Within DFT (r2SCAN), zirconium silicate (ZrSiO4) (P4/mmm) is found to have a cell volume per atom of 9.5 A^3/atom. Experiment gives ZrSiO4 (I41/amd) a volume of 10.94 Å³/atom (diffraction).
Within DFT-PBE, V2GaN MAX phase is found to have a DOS within ~0.2 eV of EF of 0.779 states/eV per atom.